Simulation summary

[GW (G₀W₀@PBE)] cadmium mercury sulfide (Cd2HgS3) (P3m1): calculated band-gap energy = 0.74 eV
[HSE06] scandium niobium oxide (ScNbO4) (Cmmm), +2.25% shear, axes [001] and [100]: calculated band-gap energy = 3.47 eV [lab value: unstrained ScNbO4 (monoclinic wolframite-type, P2/c): band gap 4.8 eV (powder, UV-vis diffuse reflectance)]